Computed values

## orthorhombic O5 Ta2 (Cmmm), (001) biaxial strain, ε = -1.2%
PET-MAD-S 1.6 (machine-learned potential) results
average volume per atom: 13.5 Å³ per atom
lab value: unstrained O5 Ta2 (Pmmm): volume 12.73 Å³/atom (diffraction)

## tetragonal Fe6 Ni1 Pd1 (P4/mmm), (001) biaxial strain, ε = -1.5%
DFT (r2SCAN) results
density of states within about 0.2 eV of the Fermi energy: 0.697 states/eV per atom
spin polarization around the Fermi energy: -63.86 %
maximum spin magnetic moment on a single atom: 2.961 μ_B

## tetragonal Al2 La1 O6 Ti1 (I-42m), under 1.5 GPa
PBE+U results
average volume per atom: 10.3 Å³ per atom

## c-HfO2, under 4 GPa
GW (G0W0@LDA) results
calculated bandgap: 5.59 eV
lab value: HfO2 (phase not stated) at ambient pressure: band gap 5.65 eV (indirect)

## cubic As3 In4 P1 (P-43m)
DFT (PBE) results
crystal density: 5.150 g/cm^3
mean nearest-neighbour (NN) spacing: 2.632 Å
unit-cell parameter a: 6.132 Å
mean In-site bond distance (CN = 4): 2.655 Å

## monoclinic In1 N4 Sc2 Y1 (Cm)
revTPSS results
remark: doubtful: it includes the strain energy of another functional's geometry
E_f: -1.36 eV atom⁻¹

## trigonal Br6 Ca1 La1 Na1 (P312)
PET-MAD-S 1.6 (machine-learned potential) results
E_f: -2.27 eV atom⁻¹

## tetragonal Ca1 Mn1 Se2 (I41/amd)
PW91 results
maximum spin magnetic moment on a single atom: 4.372 μ_B

## monoclinic Al3 As4 In1 (Cm), uniaxial [001] strain of +1%
DFT (PBE) results
calculated minimum direct band gap: 1.200 eV

## monoclinic Ge1 O2 Sn1 (P21/m)
HSE06@PBE results
calculated bandgap: 1.17 eV

## monoclinic Hf1 O4 Zr1 (Pc), (001) biaxial strain, ε = -0.5%
GLLB-SC results
hole effective mass (harmonic mean over directions): 2.514 m_0

## trigonal Cd1 Mg1 S1 Se1 (P3m1), (0001) biaxial strain, ε = +1.5%
DFT (PBE) results
out-of-plane strain normal to (0001): -1.308 %

## cubic Al4 P1 Sb3 (P-43m), (001) biaxial strain, ε = -2%
PET-OMat-S+D3(BJ) (machine-learned potential) results
elastic strain energy: 5.956 meV per atom
direction-averaged in-plane stress σ_ip (positive for tension): -1.819 GPa

## monoclinic Fe1 Hg1 O10 V3 (C2/m)
DFT (r2SCAN) results
maximum spin magnetic moment on a single atom: 3.250 μ_B

## hexagonal Ag5 La1 (P6/mmm)
MACE-MPA-0 (machine-learned potential) results
remark: without LO-TO splitting
highest phonon wavenumber at q = 0 (without LO–TO splitting): 179 cm-1

## monoclinic Ge1 Si1 (Cm), uniaxial [010] strain of +2.4%
HSE06@PBE results
calculated minimum direct band gap: 1.026 eV